Calculated properties

Compound	Space group	Case	Functional	Average volume per atom [Å^3/atom]	measured
Fe	I4/mmm, No. 139	-0.8% uniaxial strain along [100]	DFT (PBE)	11	unstrained Fe (Im-3m): volume 11.64 Å³/atom (10 K, diffraction)
CoPt2NiAl4	Amm2	+4.5% biaxial strain in the (001) plane	DFT (PBEsol)	14	-
MnCo2	P-3m1	at 7.5 GPa	DFT (r2SCAN)	10	-
Bi-I	-	-1.5% biaxial strain in the (0001) plane	vdW-DF	41	unstrained Bi (R-3m): volume 34.99 Å³/atom (4 K, diffraction)
tetragonal BaO2	-	-	DFT-LDA	16	volume 16.52 Å³/atom (diffraction)
SrGa2Sn2	Imm2, No. 44	-	DFT (PBE)	27	-
ferroelectric NaNO2	-	-0.8% uniaxial strain along [001]	BLYP+D3(BJ)	13	unstrained NaNO2 (Imm2): volume 13.83 Å³/atom (diffraction)
VNbCN	P3m1	+3% biaxial strain in the (0001) plane	PET-OMat-S (machine-learned potential)	10	-
AlB2-type ZrB2	P6/mmm	+1.2% uniaxial strain along [11-20]	PET-OMat-S (machine-learned potential)	10	unstrained ZrB2 (P6/mmm): volume 10.18 Å³/atom (diffraction)
TiMo4Cr3N8	P3m1, No. 156	-	DFT (PBEsol)	9	-
TaZrMo4	F-43m, No. 216	at 10 GPa	DFT (PBEsol)	17	-
BaPb2P2	P-3m1, No. 164	-	DFT (r2SCAN)	32	-
Cd2BiPTe6	P31m, No. 157	-	MACE-MPA-0 (machine-learned potential)	32	-
W6Ni16Si7	Fm-3m, No. 225	-	DFT (PBE)	12	-
rock-salt CaS	-	-	LAK	24	volume 23.03 Å³/atom (diffraction)
2H-WSSe	-	-	PBE+D3(BJ)	19	-
ordered Ga0.5Al0.5N	Pm, No. 6	+1.2% biaxial strain in the (010) plane	PET-MAD-S 1.6 (machine-learned potential)	11	-
Ca2H3PO6	P-62m	+2.4% uniaxial strain along [0001]	DFT (r2SCAN)	11	-
ordered Sn0.5Ge0.5O	P4/nmm, No. 129	-1.5% biaxial strain in the (001) plane	rev-vdW-DF2	16	-
ordered Cd0.5Hg0.5Se	P-4m2, No. 115	-4.5% biaxial strain in the (001) plane	Stillinger-Weber (force field)	27	-
zinc-blende HgSe	F-43m	-1.2% biaxial strain in the (001) plane	PET-OMat-S (machine-learned potential)	31	unstrained HgSe (F-43m): volume 27.98 Å³/atom (diffraction)
ordered Zr0.5Ti0.5O2	I4_1/amd, No. 141	+1.5% biaxial strain in the (100) plane	MACE-MPA-0+D3(BJ) (machine-learned potential)	13	-
YLuCl6	C2	+1% uniaxial strain along [100]	rev-vdW-DF2	29	-
rhombohedral CuScO2	-	-	rigid-ion Morse (force field)	13	volume 12.75 Å³/atom (diffraction)
NiCu	Pmmn, No. 59	+0.75% biaxial strain in the (001) plane	MACE-MPA-0 (machine-learned potential)	11	-
InCuO	P4_322, No. 95	at 6 GPa	DFT (r2SCAN)	17	-
ZrTi3Ge4Si4	C2, No. 5	+1% uniaxial strain along [001]	DFT (PBE)	16	-
SbNbP2I2	P-6m2, No. 187	-	PBE+D3(BJ)	23	-
CdSnS2	P4/mmm, No. 123	-	DFT (PBEsol)	22	-
AgCu2In	F-43m, No. 216	at 6 GPa	DFT (PBEsol)	14	-
InGaN2	P3m1	+1.2% uniaxial strain along [0001]	AM05	14	-
Na2PNO6	Pm, No. 6	-	DFT (PBEsol)	14	-